Computed values

| Crystal | Symmetry | System | observed | Method | Remark | Result |
|---|---|---|---|---|---|---|
| NiCo2Si6 | P-3m1 | - | - | optB88-vdW | - | density of electronic states g(E) within roughly 0.4 eV on either side of the Fermi level 0.242 states/eV per atom |
| C54 TiSi2 | Fddd | - | a = 4.8, b = 8.268, c = 8.552 Å (diffraction, on the paper's own axes) | DFT (PBE) | - | cell length a 4.805 Å; unit-cell parameter b 8.263 Å; c-axis length 8.565 Å |
| TiSnS4 | P-3m1 | neutral H interstitial, under -1.2% of biaxial strain in the (0001) plane, 24-atom cell, from the pure elements | - | SevenNet-l3i5+D3(BJ) (machine-learned potential) | - | E_form 0.16 eV |
| Zr2SnPtS8 | C2/m | sheet, 1 layer | - | optB88-vdW | - | ionization energy 6.56 eV |
| In3Ga2P3As2 | Imm2 | - | - | DFT (PBE) | doubtful: the gap is so narrow that the bands may be crossed or inverted | computed direct band gap 0.139 eV |
| Bi3Tl2Pt4I3 | Cm | two-dimensional (2D) nanosheet, 2 layers | - | r2SCAN+D3(BJ) | - | cleavage energy 0.45 J/m2 |
| BiSbSe2Te | - | Pb substituting for Sb in a sheet, 1 in 7 | - | DFT-LDA | doubtful | electron work function 5.22 eV |
| δ-gallium selenide | P6_3mc | two-dimensional (2D) nanosheet, 4 layers | GaSe (phase not stated): electron affinity = 3.35 eV | revPBE+D3(BJ) | - | electron affinity (EA) 3.81 eV |
| AlInPSb | R3m | substitutional sulfur on the antimony site (SSb), 1 in 7 | - | DFT (PBEsol) | doubtful | density of electronic states g(E) within roughly 0.4 eV on either side of the Fermi level 0.159 states/eV per atom |
| WTaS4 | Cm | - | - | rev-vdW-DF2 | - | volume per atom 18.4 A^3/atom |
| Ti2N | R-3m | - | - | DFT (PBEsol) | - | density of electronic states g(E) within roughly 0.2 eV on either side of the Fermi level 0.789 states/eV per atom; Fermi velocity averaged over the Fermi surface 3.083 10⁵ m/s |
| GaB2N2As(010) surface | Cm | 7.5 Å film | - | DFT-LDA | - | electron affinity (EA) 4.30 eV |
| BiSbSe3 | R3m | - | - | SevenNet-l3i5+D3(BJ) (machine-learned potential) | - | volume per atom 27.0 A^3/atom |
| AlGa3N2P2 | Cmm2 | - | - | PET-OMat-S (machine-learned potential) | - | formation energy from the elements -0.38 eV/atom |
| o-hafnia(100) surface | Pca2_1 | 10.4 Å film | HfO2 (phase not stated): electron affinity = 2.5 eV | DFT-LDA | - | electron affinity (EA) 3.42 eV |
| Si2CGe(010) surface | Cm | 8.6 Å film | - | DFT (PBE) | - | average nearest-neighbor distance ⟨dNN⟩ 2.006 Å; vertical distance between the film's topmost and bottommost nuclei 8.322 Å; shortest interatomic contact 1.793 Å |
| fcc iron(001) surface | - | 5.2 Å film | Fe (γ, Fm-3m): mean surface energy = 2.1 J/m² (polycrystal) | DFT (PBEsol) | not the ground state; doubtful: it includes the strain energy of another functional's geometry | surface energy σ 2.93 J/m2 |
| Ba2PCl(11-20) surface | R-3m | 6.9 Å film | - | DFT (PBEsol) | - | electron affinity (EA) 2.33 eV |
| Ta2O5 | Cmmm | (110) surface, 3.7 Å film | - | PBE0@PBE | - | ionization energy 8.35 eV |
| PbMg2I3Br3 | Pm | - | - | PBE+D3(BJ) | - | volume per atom 32.7 A^3/atom |
| L12 AlCu3 | Pm-3m | Sn substituting for Cu, 1 in 24 | - | SevenNet-0 (machine-learned potential) | - | substitution energy E_sub 0.90 eV |
| CuPt-ordered Al0.5Ga0.5As | - | - | - | DFT (PBEsol) | - | cell length a 4.011 Å; c-axis length 19.65 Å; mass per unit volume 4.486 g/cm3; average nearest-neighbor distance ⟨dNN⟩ 2.455 Å; average distance from Al to its 4 nearest neighbors 2.456 Å |
| Sn3Ag12Sb | Pmm2 | substitutional magnesium on the silver site (MgAg) (site 3 of 8), 8.33% Mg | - | AM05 | - | density of electronic states g(E) within roughly 0.4 eV on either side of the Fermi level 0.263 states/eV per atom |
| LaBiO2I2 | - | sheet | - | DFT (PBE) | doubtful | electron affinity (EA) 4.81 eV |